Calculated properties

Formula, Space group, Case, Theory, Remark, Result, observed
tetragonal PtCoSi₂, "P4mm, tetragonal", -, DFT (PBEsol), doubtful, mean density of states in a window of roughly ±0.4 eV centred on EF 0.479 states/eV per atom, -
trigonal Nb₂TiHfC₂N₂, "P3m1, trigonal", 1/1 SL, DFT (PBE), -, mean density of states in a window of roughly ±0.4 eV centred on EF 0.264 states/eV per atom, -
monoclinic PdNiCo₂GeSi₃, "Pm, monoclinic", 2/2 SL, DFT-LDA, -, atomic volume 12.3 Å³ per atom, -
trigonal CdLiB₂, "P3̄m1, trigonal", 2/2 SL, DFT (PBEsol), -, crystal density 4.836 g/cm^3; average nearest-neighbor distance 2.009 Å; cell parameter along the c axis 6.481 Å; mean interatomic distance between cadmium and its 3 nearest neighbouring atoms 2.415 Å, -
TaNbN2, Pmma, -, DFT (PBE), -, atomic volume 10.7 Å³ per atom, -
D022 Ga₃Nb, -, -, DFT (PBE), -, formation energy -0.30 eV/atom, -
tetragonal Al₂PAs, "P4̄m2, tetragonal", -, DFT (PBEsol), -, orientationally averaged effective hole mass (harmonic average) 0.283 m0, -
InSe, -, "2D form, two monolayers stacked with a 180° twist, selenium over hollow sites", DFT-LDA, -, electron affinity χ 5.02 eV, -
cubic Laves phase Zn₂Mg, -, -, vdW-DF2, -, computed band gap 0.00 eV, "Zn2Mg (phase not stated): band gap = 0 eV (metallic, no gap)"
trigonal PtCs₂C₂, "P3̄m1, trigonal", -, PET-OMAD-S (machine-learned potential), -, atomic volume 28.0 Å³ per atom, volume = 28.71 Å³/atom (diffraction)
orthorhombic SnZrSrBaO₆, "Pmm2, orthorhombic", 2/2 SL, rigid-ion Morse (force field), -, GH 95.03 GPa; modulus of elasticity (Hill average) 239.5 GPa; Poisson's ratio from the Hill-averaged bulk and shear moduli 0.260; polycrystalline longitudinal sound velocity 6.867 km/s; polycrystalline shear wave velocity 3.909 km/s; θD^el 534.5 K, -
In₂SeS, -, 2D form, HSE06@PBE, -, computed band gap 2.47 eV, -
rhombohedral BiLiO₃, "R3̄c, rhombohedral", -, SevenNet-0 (machine-learned potential), -, atomic volume 12.7 Å³ per atom, -
MoSeTe, -, sheet, hybrid DFT (HSE06), -, computed direct band gap 1.856 eV, -
monoclinic Ga₂Al₂PAs₂Sb, "Cm, monoclinic", 2/2 SL, DFT (r2SCAN), -, formation energy -0.44 eV/atom, -
hexagonal HCdOCl, "P6₃mc, hexagonal", -, SevenNet-l3i5 (machine-learned potential), -, atomic volume 16.0 Å³ per atom, volume = 14.87 Å³/atom (diffraction)